With PET-MAD-S 1.6 (machine-learned potential), we obtain for ordered Cd0.25Hg0.5Zn0.25S (No. 8) an average volume per atom of 24 Å³ per atom.
Calculations on tsumoite (bismuth monotelluride) (+0.8% biaxial strain parallel to (0001)) with PET-MAD-S 1.6+D3(BJ) (machine-learned potential) yield an average volume per atom of 35 Å³ per atom. Measurements on unstrained BiTe (P-3m1) find a volume of 33.89 Å³/atom (diffraction).
Calculations on ScPb2SbO6 (Fm-3m) with SevenNet-l3i5 (machine-learned potential) yield an average volume per atom of 14 Å³ per atom.
Calculations on the dysprosium niobium sulfide DyNbS4 (No. 119) (under 3 GPa) with DFT (PBEsol) yield an average volume per atom of 22 Å³ per atom.
Calculations on B2 cobalt monoaluminide (No. 221) (under 20 GPa) with DFT-LDA yield an average volume per atom of 10 Å³ per atom.
With DFT (PBE), we obtain for PbSe (Fm-3m) (at 4 GPa) an average volume per atom of 28 Å³ per atom. Experimentally, PbSe (Fm-3m) at ambient pressure has a volume of 28.67 Å³/atom (298 K, diffraction).
Calculations on the scandium indium aluminum nitride Sc4InAlN6 (No. 12) with PET-OMat-S (machine-learned potential) yield an average volume per atom of 11 Å³ per atom.
With PET-OMat-S (machine-learned potential), we obtain for ordered Cd0.5Hg0.5Te (No. 156) an average volume per atom of 37 Å³ per atom.